[DFT-PBE] PdTe2 (space group Pbca), at 1 GPa: mean atomic volume = 25.3 Å^3/atom; vs experimental value: PdTe2 (P-3m1) at ambient pressure: volume = 23.90 Å³/atom (113 K, diffraction)
[DFT (r2SCAN)] Co2NiAg2CuAl6 (space group Pmm2): net magnetization = 0.13 μB/atom
[PET-OMAD-S (machine-learned potential)] SnO, isolated sheet, +2% biaxial strain in its plane: strain-induced change in total energy = 6.745 meV per atom, average in-plane stress (tensile positive) = 1.434 N/m
[LAK] ZrCuPb2 (space group P4/nmm): electronic density of states near the Fermi level (within about 0.2 eV) = 0.486 states/eV per atom
[DFT (LDA)] cubic BaTiO3 (space group Pm-3m), +2% biaxial strain in the (001) plane, other dimensions held: strain-induced change in total energy = 13.01 meV per atom, mean biaxial stress (tension positive) = 8.231 GPa
[AM05] Nb4AlN5 (space group C2/m): electronic density of states near the Fermi level (within about 0.2 eV) = 0.306 states/eV per atom
[DFT (r2SCAN)] Sr2ZrSnO6 (space group I4/m): mean atomic volume = 13.6 Å^3/atom
[Stillinger-Weber (force field)] Cd2Hg2S3Se (space group Cm): softest optical mode frequency at q = 0 (negative if unstable) = 62.49 cm^-1
[HSEsol] Pd2SeTe, isolated sheet, on the lattice of Mn2SeTe (remark: doubtful: this k-mesh is coarse for a metal): vacuum work function = 5.15 eV
[DFT (r2SCAN)] CaSrO4 (space group I422): mean atomic volume = 12.6 Å^3/atom
[DFT-PBEsol] TaNbW2Mo2 (space group Amm2): unit-cell parameter a = 3.175 Å, length of lattice vector b = 4.521 Å, c-axis length = 13.46 Å, volumetric mass density = 14.32 g/cm^3, average nearest-neighbour interatomic distance = 2.715 Å, shortest Mo–neighbor distance in the first coordination shell = 2.692 Å
[DFT-PBEsol] HfMoS4 (space group P-4m2), on the lattice of HfZrS4: average nearest-neighbour interatomic distance = 2.557 Å, average distance from the Mo site to its 4 nearest neighbors = 2.529 Å
[PBE+D3(BJ)+U] LaCeBr6 (space group P-6), +2% uniaxial strain along [11-20], other dimensions held: largest on-site spin moment = 0.991 μB
[DFT-PBEsol] Pb2BiVO6 (space group P4/mmm), at 4 GPa (remark: not the ground state): electronic density of states near the Fermi level (within about 0.2 eV) = 0.244 states/eV per atom, spin polarisation near the Fermi level = 77.15 %, largest on-site spin moment = 0.966 μB
[DFT-PBEsol] LaTaO4 (space group P2/c), +0.5% uniaxial strain along [001]: average electron effective mass = 1.62 m0
[RPBE] AuBSi (space group P63/mmc), on the lattice of AgBSi: calculated electronic band gap = 0.00 eV